First-principles data

trigonal HfTlTe$_{2}$ (P$\bar{3}$m1)
functional: the bands' velocities (r2SCAN, with PBEsol's spin-orbit correction)
r2SCAN plasma frequency: 3.55 eV

La2Cu7Ga3 (P2/m)
functional: r2SCAN meta-GGA
r2SCAN plasma frequency: 4.62 eV
r2SCAN resistivity of a square wire of width 8 nm at 300 K: 32.4 micro-ohm cm
Ziman resistivity ρ$_{e}$-ph at T = 77 K (r²SCAN): 4.08 micro-ohm cm
Drude scattering time τ at 300 K: 10.2 fs
phonon-limited temperature coefficient of resistivity α (r2SCAN, 300 K): 0.352 % per K
ratio of the largest to the smallest principal resistivity calculated with r2SCAN: 1.38

orthorhombic HgAuMg$_{4}$ (Pmc2$_{1}$)
functional: r2SCAN meta-GGA
r2SCAN plasma frequency: 5.94 eV
r2SCAN resistivity of a square wire of width 8 nm at 300 K: 19.5 micro-ohm cm
Ziman resistivity ρ$_{e}$-ph at T = 77 K (r²SCAN): 1.85 micro-ohm cm
electron transport lifetime τ$_{tr}$ at 300 K (Drude model, r2SCAN): 14.5 fs
phonon-limited temperature coefficient of resistivity α (r2SCAN, 300 K): 0.354 % per K
ratio of the resistivity along the least conductive direction to that along the most conductive: 1.51

Ti4GaC2 (Cmcm)
functional: r2SCAN meta-GGA
r2SCAN plasma frequency: 3.39 eV
r2SCAN resistivity of a square wire of width 8 nm at 300 K: 26.5 micro-ohm cm
Ziman resistivity ρ$_{e}$-ph at T = 77 K (r²SCAN): 2.45 micro-ohm cm
electron transport lifetime τ$_{tr}$ at 300 K (Drude model, r2SCAN): 13.4 fs
phonon-limited temperature coefficient of resistivity α (r2SCAN, 300 K): 0.443 % per K
ratio of the largest to the smallest principal resistivity calculated with r2SCAN: 2.36

orthorhombic HfIr$_{2}$Si (Cmcm)
functional: r2SCAN meta-GGA
r2SCAN plasma frequency: 3.30 eV
r2SCAN resistivity of a square wire of width 8 nm at 300 K: 41.5 micro-ohm cm
Ziman resistivity ρ$_{e}$-ph at T = 77 K (r²SCAN): 10.66 micro-ohm cm
electron transport lifetime τ$_{tr}$ at 300 K (Drude model, r2SCAN): 8.0 fs
temperature coefficient of the phonon-limited resistivity at 300 K: 0.353 % per K
ratio of the largest to the smallest principal resistivity calculated with r2SCAN: 2.90

SrZn5 (Pnma)
functional: r2SCAN meta-GGA
r2SCAN plasma frequency: 3.81 eV
r2SCAN resistivity of a square wire of width 8 nm at 300 K: 56.0 micro-ohm cm
Ziman resistivity ρ$_{e}$-ph at T = 77 K (r²SCAN): 6.92 micro-ohm cm
electron transport lifetime τ$_{tr}$ at 300 K (Drude model, r2SCAN): 9.1 fs
phonon-limited temperature coefficient of resistivity α (r2SCAN, 300 K): 0.351 % per K
ratio of the largest to the smallest principal resistivity calculated with r2SCAN: 1.13

cubic thulium lead carbide Tm3PbC (Pm-3m)
functional: r2SCAN meta-GGA
r2SCAN plasma frequency: 3.55 eV
r2SCAN resistivity of a square wire of width 8 nm at 300 K: 58.9 micro-ohm cm
Ziman resistivity ρ$_{e}$-ph at T = 77 K: 5.57 micro-ohm cm
electron transport lifetime τ$_{tr}$ at 300 K (Drude model, r2SCAN): 12.8 fs
phonon-limited temperature coefficient of resistivity α (r2SCAN, 300 K): 0.370 % per K
ratio of the largest to the smallest principal resistivity calculated with r2SCAN: 1.00

monoclinic InPd$_{2}$Ca$_{2}$ (C2/c)
functional: r2SCAN meta-GGA
r2SCAN plasma frequency: 2.95 eV
r2SCAN resistivity of a square wire of width 8 nm at 300 K: 39.5 micro-ohm cm
Ziman resistivity ρ$_{e}$-ph at T = 77 K (r²SCAN): 3.85 micro-ohm cm
electron transport lifetime τ$_{tr}$ at 300 K (Drude model, r2SCAN): 28.1 fs
phonon-limited temperature coefficient of resistivity α (r2SCAN, 300 K): 0.349 % per K
ratio of the resistivity along the least conductive direction to that along the most conductive: 2.43

Nd6MgS8 (Fm-3m)
functional: r2SCAN meta-GGA
r2SCAN plasma frequency: 4.65 eV
r2SCAN resistivity of a square wire of width 8 nm at 300 K: 38.8 micro-ohm cm
Ziman resistivity ρ$_{e}$-ph at T = 77 K: 4.24 micro-ohm cm
electron transport lifetime τ$_{tr}$ at 300 K (Drude model, r2SCAN): 9.1 fs
phonon-limited temperature coefficient of resistivity α (r2SCAN, 300 K): 0.360 % per K
ratio of the largest to the smallest principal resistivity calculated with r2SCAN: 1.00

cubic Be$_{2}$AuRu (Fm$\bar{3}$m)
functional: the bands' velocities (r2SCAN, with PBEsol's spin-orbit correction)
r2SCAN plasma frequency: 6.43 eV

Rb2Rh3Te6 (C2/m)
functional: r2SCAN meta-GGA
r2SCAN plasma frequency: 1.60 eV
r2SCAN resistivity of a square wire of width 8 nm at 300 K: 226.1 micro-ohm cm
Ziman resistivity ρ$_{e}$-ph at T = 77 K (r²SCAN): 63.87 micro-ohm cm
electron transport lifetime τ$_{tr}$ at 300 K (Drude model, r2SCAN): 6.5 fs
phonon-limited temperature coefficient of resistivity α (r2SCAN, 300 K): 0.343 % per K
ratio of the largest to the smallest principal resistivity calculated with r2SCAN: 27.00

orthorhombic MoTi$_{3}$C$_{3}$ (Cmcm)
functional: r2SCAN meta-GGA
r2SCAN plasma frequency: 2.98 eV
r2SCAN resistivity of a square wire of width 8 nm at 300 K: 48.9 micro-ohm cm
Ziman resistivity ρ$_{e}$-ph at T = 77 K (r²SCAN): 3.85 micro-ohm cm
electron transport lifetime τ$_{tr}$ at 300 K (Drude model, r2SCAN): 13.8 fs
phonon-limited temperature coefficient of resistivity α (r2SCAN, 300 K): 0.446 % per K
ratio of the resistivity along the least conductive direction to that along the most conductive: 1.53

rocksalt hafnium nitride
functional: r2SCAN meta-GGA
r2SCAN plasma frequency: 9.32 eV
r2SCAN resistivity of a square wire of width 8 nm at 300 K: 21.9 micro-ohm cm
Ziman resistivity ρ$_{e}$-ph at T = 77 K (r²SCAN): 2.25 micro-ohm cm
electron transport lifetime τ$_{tr}$ at 300 K (Drude model, r2SCAN): 3.6 fs
phonon-limited temperature coefficient of resistivity α (r2SCAN, 300 K): 0.399 % per K
ratio of the resistivity along the least conductive direction to that along the most conductive: 1.00
experiment: HfN (Fm-3m): plasma energy = 8.09 eV (film, 295 K, Drude-Lorentz fit to published optical spectra)

Nb2Te2Se (C2/m)
functional: r2SCAN meta-GGA
r2SCAN plasma frequency: 1.54 eV
r2SCAN resistivity of a square wire of width 8 nm at 300 K: 159.7 micro-ohm cm
Ziman resistivity ρ$_{e}$-ph at T = 77 K (r²SCAN): 31.22 micro-ohm cm
Drude scattering time τ at 300 K: 12.18 fs
phonon-limited temperature coefficient of resistivity α (r2SCAN, 300 K): 0.353 % per K
ratio of the largest to the smallest principal resistivity calculated with r2SCAN: 6.05

B20 GaPt
functional: the bands' velocities (r2SCAN, with PBEsol's spin-orbit correction)
r2SCAN plasma frequency: 2.93 eV

Ti4Ni2As3 (Amm2)
functional: r2SCAN meta-GGA
r2SCAN plasma frequency: 1.88 eV
r2SCAN resistivity of a square wire of width 8 nm at 300 K: 95.3 micro-ohm cm
Ziman resistivity ρ$_{e}$-ph at T = 77 K (r²SCAN): 12.26 micro-ohm cm
Drude scattering time τ at 300 K: 13.99 fs
phonon-limited temperature coefficient of resistivity α (r2SCAN, 300 K): 0.379 % per K
ratio of the largest to the smallest principal resistivity calculated with r2SCAN: 1.91

Hf4SiC2 (Cmcm)
functional: r2SCAN meta-GGA
r2SCAN plasma frequency: 3.50 eV
r2SCAN resistivity of a square wire of width 8 nm at 300 K: 35.8 micro-ohm cm
Ziman resistivity ρ$_{e}$-ph at T = 77 K (r²SCAN): 4.50 micro-ohm cm
electron transport lifetime τ$_{tr}$ at 300 K (Drude model, r2SCAN): 11.7 fs
phonon-limited temperature coefficient of resistivity α (r2SCAN, 300 K): 0.408 % per K
ratio of the resistivity along the least conductive direction to that along the most conductive: 2.10

orthorhombic W$_{3}$B$_{2}$ (Cmmm), spin-orbit: if heavy
functional: the bands' velocities (r2SCAN, with PBEsol's spin-orbit correction)
r2SCAN plasma frequency: 6.58 eV

orthorhombic IST (In$_{3}$SbTe$_{2}$) (Immm)
functional: the bands' velocities (r2SCAN, with PBEsol's spin-orbit correction)
r2SCAN plasma frequency: 5.66 eV

Pu2C3-type thorium sesquicarbide
functional: r2SCAN meta-GGA
r2SCAN plasma frequency: 2.23 eV
r2SCAN resistivity of a square wire of width 8 nm at 300 K: 160.1 micro-ohm cm
Ziman resistivity ρ$_{e}$-ph at T = 77 K (r²SCAN): 15.31 micro-ohm cm
electron transport lifetime τ$_{tr}$ at 300 K (Drude model, r2SCAN): 7.7 fs
temperature coefficient of the phonon-limited resistivity at 300 K: 0.400 % per K
ratio of the largest to the smallest principal resistivity calculated with r2SCAN: 1.00

A15 Nb$_{3}$Te
functional: the bands' velocities (r2SCAN, with PBEsol's spin-orbit correction)
r2SCAN plasma frequency: 4.53 eV

monoclinic RuNi$_{3}$Si$_{4}$ (Pm)
functional: r2SCAN meta-GGA
r2SCAN plasma frequency: 3.58 eV
r2SCAN resistivity of a square wire of width 8 nm at 300 K: 20.4 micro-ohm cm
Ziman resistivity ρ$_{e}$-ph at T = 77 K: 3.61 micro-ohm cm
electron transport lifetime τ$_{tr}$ at 300 K (Drude model, r2SCAN): 15.3 fs
phonon-limited temperature coefficient of resistivity α (r2SCAN, 300 K): 0.375 % per K
ratio of the largest to the smallest principal resistivity calculated with r2SCAN: 3.87

Zr4PdGa (I422)
functional: r2SCAN meta-GGA
r2SCAN plasma frequency: 2.71 eV
r2SCAN resistivity of a square wire of width 8 nm at 300 K: 58.5 micro-ohm cm
Ziman resistivity ρ$_{e}$-ph at T = 77 K (r²SCAN): 18.98 micro-ohm cm
electron transport lifetime τ$_{tr}$ at 300 K (Drude model, r2SCAN): 6.4 fs
temperature coefficient of the phonon-limited resistivity at 300 K: 0.352 % per K
ratio of the largest to the smallest principal resistivity calculated with r2SCAN: 3.83

orthorhombic ZnHf$_{4}$N$_{2}$ (Cmcm)
functional: r2SCAN meta-GGA
r2SCAN plasma frequency: 3.61 eV
r2SCAN resistivity of a square wire of width 8 nm at 300 K: 26.5 micro-ohm cm
Ziman resistivity ρ$_{e}$-ph at T = 77 K (r²SCAN): 3.97 micro-ohm cm
Drude scattering time τ at 300 K: 13.8 fs
phonon-limited temperature coefficient of resistivity α (r2SCAN, 300 K): 0.389 % per K
ratio of the largest to the smallest principal resistivity calculated with r2SCAN: 2.15